Calculated properties

revM11 predicts that KCsSe (P42/mmc, No. 131) (in the CsRbSe lattice) has a calculated lowest direct bandgap of 5.976 eV. r²SCAN gives Al2SrO4 (Ama2, No. 40) a calculated lowest direct bandgap of 4.514 eV. In the lab, Al2SrO4 (P21) shows an optical gap of 6.5 eV (onset of fundamental absorption in VUV spectra). r2SCAN0 predicts that Cd2Zn2OTe3 (C2, No. 5) has a calculated lowest direct bandgap of 1.712 eV. PBE0 predicts that Ag2PdNiO4 (P2/m, No. 10) ((001) biaxial strain, ε = -1%) has a calculated lowest direct bandgap of 2.537 eV, an energy difference ΔE with respect to the unstrained lattice of 1.618 meV per atom and an average in-plane stress (tensile positive) of -2.032 GPa. HSE predicts that YLaO3 (P-3m1, No. 164) (uniaxially strained by +1% along [0001]) has a calculated lowest direct bandgap of 5.507 eV. GW (G₀W₀@PBE) gives 4H-SnS2 (P63mc, No. 186) a calculated lowest direct bandgap of 2.363 eV. Experiment gives SnS2 (P-3m1) a smallest direct gap of 2.88 eV (optical measurement). rev-vdW-DF2 gives Pb2SnCl6 (R-3m) a calculated lowest direct bandgap of 2.686 eV. r²SCAN gives ordered Sc0.5Al0.5N (P3m1, No. 156) ((0001) biaxial strain, ε = -2.4%) a calculated lowest direct bandgap of 3.298 eV. HSE predicts that ZnCdSSe (Cm) (-0.5% biaxial strain in the (001) plane) has a calculated lowest direct bandgap of 2.139 eV. In the lab, Cd0.5Zn0.5S0.5Se0.5 (wurtzite, P63mc) shows a band gap of 2.45 eV (film, 300 K, optical transmission). GGA-PBEsol predicts that CaTi2S5 (C2) (remark: doubtful: the gap is so narrow that the bands may be crossed or inverted) has a calculated lowest direct bandgap of 0.671 eV. revTPSS predicts that AlB4P3As2 (R3m) (at 3 GPa) (remark: doubtful: the gap is so narrow that the bands may be crossed or inverted) has a calculated lowest direct bandgap of 1.593 eV. HSE predicts that PbSnAg2Br6 (Cm, No. 8) ((001) biaxial strain, ε = +1%) has a calculated lowest direct bandgap of 3.694 eV. B3PW91 gives RbCsH4N2 (Pm, No. 6) a calculated lowest direct bandgap of 3.725 eV. HSE gives AgScSrS3 (Cmcm, No. 63) (in the SrScAgSe3 lattice) a calculated lowest direct bandgap of 2.594 eV. DFT-LDA predicts that monoclinic NbAlO4 has a calculated lowest direct bandgap of 3.785 eV. r2SCAN+D4 gives In2Na2OSe3 (C2, No. 5) (in the Na2Ga2OSe3 lattice) a calculated lowest direct bandgap of 1.887 eV. vdW-DF gives wolframite-type ScTaO4 (P2/c) a calculated lowest direct bandgap of 4.113 eV. HSE predicts that AlBeB (F-43m, No. 216) (remark: doubtful) has a calculated lowest direct bandgap of 2.955 eV. HISS gives Al2InGaO6 (P-3m1, No. 164) (in the ScInAl2O6 lattice) a calculated lowest direct bandgap of 5.450 eV. TASK predicts that LuScTe2BrCl (Pmm2) (-3% biaxial strain in the (001) plane) has a calculated lowest direct bandgap of 1.329 eV. HSE predicts that TaAlBa2O6 (Pmmm, No. 47) (in the Pb2AlTaO6 lattice) has a calculated lowest direct bandgap of 2.592 eV. AM05 predicts that CuSrSF (P4/nmm, No. 129) has a calculated lowest direct bandgap of 1.823 eV. In experiments on it, the band gap is 3.1 eV. GGA-PBEsol predicts that Ag2GeS2Te (Cmc21) (+3% shear strain between [010] and [001]) has a calculated lowest direct bandgap of 0.302 eV. DFT-LDA gives Cs2SiCl5Br (I4mm) a calculated lowest direct bandgap of 2.757 eV.